Simulation summary

Within r²SCAN + spin-orbit coupling, triclinic rubidium hafnium oxide Rb4HfO4 [P-1] is found to have a valence-band spin-splitting energy of 0.00 meV, a spin-splitting parameter α of the valence band of 0.00 eV Å, a spin splitting of the conduction band of 0.00 meV and a SOC-induced spin-splitting parameter α (conduction band) of 0.00 eV Å.
Within r2SCAN meta-GGA, orthorhombic Cu-Ga-Al compound CuGa2Al6 [Immm] is found to have a bulk modulus B of 82 GPa.
orthorhombic Mg-Pb compound Mg2Pb [Pnma] was studied in r2SCAN meta-GGA, where its imaginary part of the dielectric constant due to interband transitions at 3 eV equals 19 and its imaginary part of the dielectric constant due to interband transitions at 5 eV equals 3.3.
Within r²SCAN+U, monoclinic sodium silver copper chloride Na3Ag3CuCl8 [C2/m] is found to have a V/N of 22.7 Å³/atom.
Within r2SCAN meta-GGA, orthorhombic Ag-Zn-Ga compound AgZnGa3 [Cmcm] is found to have a real permittivity ε′ at 633 nm of -29 and an Im(ε) at 633 nm of 41.
C12H8BrFO [Cc] was studied in r²SCAN+rVV10 shifted to the HSE06 gap, where its zero-frequency electronic refractive index equals 1.80, its optical permittivity ε_opt equals 3.23, its n at 589 nm equals 1.85, its long-wavelength Δn equals 0.201, its birefringence at 589 nm equals 0.225 and its Abbe value equals 22.
Within r2SCAN meta-GGA, BaGa2AlSi [Imm2] is found to have a Ga–Si nearest-neighbor distance of 2.57 Å, an Al–Si nearest-neighbor distance of 2.62 Å, a smallest gallium–gallium separation d_min of 2.65 Å and a Ba–Ga nearest-neighbor distance of 3.41 Å.
Within HSE06 hybrid DFT, BaFe3(CO3)4 [R3] is found to have a theoretical smallest direct gap of 3.81 eV.
tetragonal titanium niobium fluoride TiNbF6 [I4/mmm] was studied in r²SCAN+U, where its magnetisation μ_0M equals 0.26 T.
Measurements on CsHgBr3 (P32) find a volume of 37.04 Å³/atom (296 K, diffraction). monoclinic cesium mercury bromide CsHgBr3 [C2/c] was studied in r²SCAN+rVV10, where its V/N equals 36.0 Å³/atom.
Within r²SCAN+U, HfGeMoO6 [P42nm] is found to have a splitting between the top valence band and the next same-spin band of 0.00 eV.
monoclinic cesium bismuth sulfide CsBi5S8 [C2/m] was studied in r²SCAN+rVV10, where its single-crystal elastic constant C11 equals 52.6 GPa, its single-crystal elastic constant C12 equals 25.4 GPa, its single-crystal elastic constant C13 equals 24.1 GPa, its single-crystal elastic constant C22 equals 83.7 GPa, its single-crystal elastic constant C23 equals 23.9 GPa and its single-crystal elastic constant C33 equals 53.3 GPa.
Within r2SCAN meta-GGA, orthorhombic SrP6N12H4 [Fmm2] is found to have a V_zz at the Sr nucleus of -6.97 ×10²¹ V/m², a Sr quadrupolar asymmetry parameter η_Q of 0.06, an abs(C_Q) for Sr of 51.4 MHz, a Sr NQR frequency ν_NQR (highest line) of 8.57 MHz, a V_zz at the H nucleus of 3.38 ×10²¹ V/m² and a H quadrupolar asymmetry parameter η_Q of 0.17.
tetragonal Mn-Ni-Rh compound MnNi6Rh [P4/mmm] was studied in r2SCAN meta-GGA, where its real permittivity ε′ at 633 nm equals -9.8 and its Im(ε) at 633 nm equals 26.
Within r²SCAN+rVV10, orthorhombic C8H9IO2 [Cmc2_1] is found to have a first-order pressure coefficient of the electronic gap of -164 meV/GPa, a theoretical ∂E_g/∂(ln V) of 1.83 eV, a theoretical hydrostatic deformation potential of the lowest direct gap (dE/d ln V) of 1.31 eV and a bulk modulus of elasticity of 11.2 GPa.
monoclinic rubidium calcium tin chloride RbCaSnCl5 [C2/c] was studied in r²SCAN+rVV10, where its V_zz at the Rb nucleus equals 3.30 ×10²¹ V/m², its Rb quadrupolar asymmetry parameter η_Q equals 0.58, its abs(C_Q) for Rb equals 10.6 MHz, its Rb NQR frequency ν_NQR (highest line) equals 5.61 MHz, its V_zz at the Ca nucleus equals 1.64 ×10²¹ V/m² and its Ca quadrupolar asymmetry parameter η_Q equals 0.83.
Within r²SCAN+rVV10, orthorhombic TeSe [Pmmn] is found to have a N(E_F) of 0.15 per eV per atom.
monoclinic C10H18CoN2O8 [P2_1/c] was studied in r²SCAN+rVV10, where its V_zz at the N nucleus equals -7.24 ×10²¹ V/m², its N quadrupolar asymmetry parameter η_Q equals 0.09, its abs(C_Q) for N equals 3.58 MHz, its N NQR frequency ν_NQR (highest line) equals 2.77 MHz, its V_zz at the Co nucleus equals 11.1 ×10²¹ V/m² and its Co quadrupolar asymmetry parameter η_Q equals 0.63.
Within HSE06 hybrid DFT, trigonal ordered MnSe1.5S0.5 [P-3m1] is found to have a theoretical bandgap energy of 0.00 eV.
monoclinic Bi2TeO6 [P2_1/c] was studied in r2SCAN meta-GGA, where its DOS effective mass m_d* of the conduction band equals 3.5 m0, its CB effective density of states at room temperature equals 1.7e+20 per cm³, its energy separation to the next conduction band equals 0.00 eV, its hole effective mass m_p* equals 8.3 m0, its hole DOS effective mass equals 12 m0 and its effective density of states in the valence band at room temperature equals 1e+21 per cm³.
Within r2SCAN meta-GGA, rhombohedral Cu-Au-Zn-Al compound CuAu4ZnAl2 [R-3m] is found to have a CIELAB lightness of 85, a CIELAB red-green coordinate a* of 0.00, a yellowness (b*) of 0.00 and a C* of 0.00.
Within r2SCAN meta-GGA, rhombohedral InZr2(PO4)3 [R-3c] is found to have a mean Bader charge on indium atoms of 0.91 e, a mean Bader charge on zirconium atoms of 2.83 e, a mean Bader charge on phosphorus atoms of 3.91 e and a mean Bader charge on oxygen atoms of -1.53 e.
Within r2SCAN meta-GGA, monoclinic Y-Ni-Zn compound YNi3Zn9 [C2/m] is found to have a mean Bader charge on yttrium atoms of 1.68 e, a mean Bader charge on nickel atoms of -0.45 e and a mean Bader charge on zinc atoms of -0.04 e.
Within r2SCAN meta-GGA, Sc3CrS6 [R-3] is found to have a mean atomic spin moment of chromium including its induced spin density of 3 Bohr magnetons.